First-principles data

At the r2SCAN+rVV10 level, bare Ir(111) shows a work function φ of 5.62 eV.

At the RPBE//rev-vdW-DF2 level, orthorhombic zirconium disilicide(021) surface [Cmcm] (outer planes as cut: Zr/Zr/Si/Si at depths of 0.0/0.3/0.9/1.3 Å, axes: 3.7 × 14.8 × 3.7 Å) (remark: not checked against measurements) shows a work function φ of 2.75 eV. Experimentally, ZrSi2 (Cmcm) has a work function of 3.9 eV (approximate mid-value of reported values).

According to RPBE//rev-vdW-DF2, orthorhombic scandium monosilicide(100) surface [Cmcm] (axes: 4.0 × 9.9 × 3.7 Å) (remark: not checked against measurements) has a work function φ of 3.83 eV.

At the RPBE//rev-vdW-DF2 level, cubic molybdenum(110) surface [Im3̄m] (remark: not checked against measurements) shows a work function φ of 4.40 eV. In experiments on it, the work function is 4.95 eV ((110) face).

According to rev-vdW-DF2, hexagonal tantalum disilicide(112̄0) surface [P6₄22] (outer planes as cut: TaSi2/Si2/Ta2/Si2 at depths of 0.0/1.1/1.2/1.3 Å) (remark: not checked against measurements) has a work function φ of 4.49 eV. In the lab, TaSi2 (P6222) shows a work function of 4.71 eV (298 K).

At the RPBE//rev-vdW-DF2 level, orthorhombic nickel monosilicide(110) surface [Pnma] (outer planes as cut: Ni2/Si/Si/Ni at depths of 0.0/0.5/0.9/1.4 Å, axes: 5.2 × 3.4 × 5.6 Å) (remark: not checked against measurements) shows a work function φ of 4.34 eV. In the lab, NiSi (Pnma) shows a work function of 4.82 eV.

At the RPBE on rescaled PBEsol geometries level, cubic copper(650) surface [Fm3̄m] (vicinal to (110), no surface reconstruction) (remark: not checked against measurements) shows a work function φ of 4.18 eV. As measured, Cu (fcc, Fm-3m) has a work function of 4.65 eV (polycrystal, photoelectric).

At the optB88-vdW//rev-vdW-DF2 level, cubic ruthenium monosilicide(111) surface [Pm3̄m] (outer planes as cut: Si/Ru/Si/Ru at depths of 0.0/0.8/1.7/2.5 Å) (remark: not checked against measurements) shows a work function φ of 5.10 eV.

At the RPBE//rev-vdW-DF2 level, the (10-10) surface of Ti5Si3 [P63/mcm] (outer planes as cut: Ti2/Ti2/Si2/Si2 at depths of 0.0/0.5/0.9/2.3 Å) (remark: not checked against measurements) shows a work function φ of 3.49 eV. Experimentally, Ti5Si3 (P63/mcm) has a work function of 3.71 eV.

According to DFT-PBEsol, the (4 3 1̄) face of moly disilicide (C11b structure, unreconstructed, vicinal to (110), third lowest-energy edge termination in PBEsol at midway chemical potentials, whose least coordinated atom is Mo with 5 neighbours, with 1 fewer Si atom per period than the crystal and its terraces would have) (remark: not checked against measurements) has a work function φ of 3.96 eV.

At the LDA on rescaled PBEsol geometries level, the (3 1̄ 1) face of cubic ruthenium monoaluminide [Pm3̄m] (unreconstructed, vicinal to Al-ended (100), lowest-energy edge termination in PBEsol at midway chemical potentials, whose least coordinated atom is Al with 6 neighbours, stoichiometric) (remark: not checked against measurements) shows a work function φ of 4.21 eV.

At the r2SCAN+rVV10//rev-vdW-DF2 level, cubic AlPd(201) surface [P2₁3] (outer planes as cut: Al/Pd/Pd/Pd at depths of 0.0/0.2/0.4/0.8 Å) (remark: not checked against measurements) shows a work function φ of 4.49 eV.

At the r2SCAN+rVV10 on rescaled PBEsol geometries level, the (1 1 -1) surface of WSi2 (C11b structure, unreconstructed, vicinal to (110), second lowest-energy edge termination in PBEsol at midway chemical potentials, whose least coordinated atom is Si with 5 neighbours, stoichiometric) (remark: not checked against measurements) shows a work function φ of 4.60 eV.

At the rev-vdW-DF2 level, orthorhombic Rh₂Si(110) surface [Pnma] (outer planes as cut: Rh/Rh/Si/Si at depths of 0.0/0.4/0.6/0.8 Å, axes: 5.5 × 3.9 × 7.4 Å) (remark: not checked against measurements) shows a work function φ of 4.89 eV.

According to DFT (r2SCAN), decohesion at a (111) layer of copper atoms substituting for aluminum in cubic aluminium [Fm3̄m] (Cu at the cleaved surface after relaxation, Cu areal density 3.63 nm⁻², i.e. 1 per 4 in-plane primitive cells, uncharged cell, interlayer spacing 2.30 Å at the cut) has a work function φ (of the face with Cu) of 4.11 eV.

According to r2SCAN+rVV10 on rescaled PBEsol geometries, cubic nickel monoaluminide(430) surface [Pm3̄m] (miscut from (110), not reconstructed, second most favorable edge in PBEsol at the middle of the chemical potential range, most undercoordinated atom Ni with 8 neighbors, 0.5 Al atoms per period short of the bulk-plus-terrace count) (remark: not checked against measurements) has a work function φ of 4.78 eV. Experiment gives NiAl (CsCl structure (B2), Pm-3m) a work function of 4.81 eV ((110) face, photoemission low-energy cutoff).